Calculated properties

Al$_{10}$Ga$_{2}$As$_{3}$P$_{5}$Sb$_{4}$ (Cm) by WC (remark: doubtful: it includes the strain energy of another functional's geometry) → E$_{f}$ -0.3 eV atom⁻¹
CsLiHgF6 (P312) by DFT-r2SCAN → E$_{f}$ -1.9 eV atom⁻¹
NiCa$_{6}$Sb$_{2}$ (P$\bar{6}$2m) by DFT-PBEsol → E$_{f}$ -0.6 eV atom⁻¹
Sn3Si5C4Ge4 (Cm) by DFT-PBEsol → E$_{f}$ 0.3 eV atom⁻¹
YScCu (P4/nmm) by r2SCAN+SOC (remark: doubtful: it includes the strain energy of another functional's geometry) → E$_{f}$ -0.2 eV atom⁻¹
Co$_{6}$BPb$_{2}$ (Fm$\bar{3}$m) by MACE-MPA-0 (machine-learned potential) → E$_{f}$ 0.3 eV atom⁻¹
InAl$_{3}$GaBP$_{6}$ (Cm) by DFT-PBEsol → E$_{f}$ -0.3 eV atom⁻¹
FeCo3Pt2Ni6 (Immm) by PET-OMat-S (machine-learned potential) → E$_{f}$ -0.1 eV atom⁻¹
SrScAs (P4/nmm) by DFT (LDA) (remark: doubtful: it includes the strain energy of another functional's geometry) → E$_{f}$ -0.9 eV atom⁻¹
Mg2Pt (I4/mcm) by DFT-r2SCAN → E$_{f}$ -0.7 eV atom⁻¹; vs lab value: formation enthalpy -195.6 kJ/mol (powder, 298 K, solution calorimetry in tin)
ordered La$_{4}$AlSbSe$_{0.5}$S$_{1.5}$ (C2/m) by MACE-MPA-0 (machine-learned potential) → E$_{f}$ -1.4 eV atom⁻¹
Sn$_{2}$AuRh (P$\bar{3}$m1) by DFT (LDA) (remark: doubtful: it includes the strain energy of another functional's geometry) → E$_{f}$ -0.4 eV atom⁻¹
Y5RhAu4 (P4/mmm) by vdW-DF (remark: doubtful: it includes the strain energy of another functional's geometry) → E$_{f}$ -0.9 eV atom⁻¹
Sn$_{2}$TaS$_{6}$ (C2/m), 2D form, 1 monolayer by rVV10 → E$_{f}$ -0.6 eV atom⁻¹
Al$_{6}$NiCuTi$_{4}$ (P$\bar{3}$m1) by DFT-PBEsol → E$_{f}$ -0.4 eV atom⁻¹
V$_{2}$DyGdO$_{8}$ (I$\bar{4}$m2) by DFT-PBEsol → E$_{f}$ -3.0 eV atom⁻¹
Bi$_{3}$SbAs$_{4}$Se$_{4}$ (Cm) by GAM (remark: doubtful: it includes the strain energy of another functional's geometry) → E$_{f}$ 0.0 eV atom⁻¹
Ga$_{4}$ZnLiCo$_{6}$ (I4/mmm) by SevenNet-0 (machine-learned potential) → E$_{f}$ -0.2 eV atom⁻¹
W$_{3}$HfN$_{2}$ (P4mm) by PET-OMat-S (machine-learned potential) → E$_{f}$ -0.6 eV atom⁻¹
In$_{2}$Ag$_{3}$Au$_{4}$ (C2/m) by DFT-PBEsol → E$_{f}$ -0.1 eV atom⁻¹
CuBSSe (I2$_{1}$2$_{1}$2$_{1}$) by r2SCAN+D3(BJ) (remark: doubtful: it includes the strain energy of another functional's geometry) → E$_{f}$ -0.3 eV atom⁻¹
IrRuBaGe$_{2}$ (I$\bar{4}$m2) by PET-OMat-S (machine-learned potential) → E$_{f}$ -0.5 eV atom⁻¹
SnNiPtSc (F$\bar{4}$3m) by DFT-r2SCAN → E$_{f}$ -0.7 eV atom⁻¹
Sn$_{4}$RhLa$_{2}$ (Amm2) by optB88-vdW (remark: doubtful: it includes the strain energy of another functional's geometry) → E$_{f}$ -0.6 eV atom⁻¹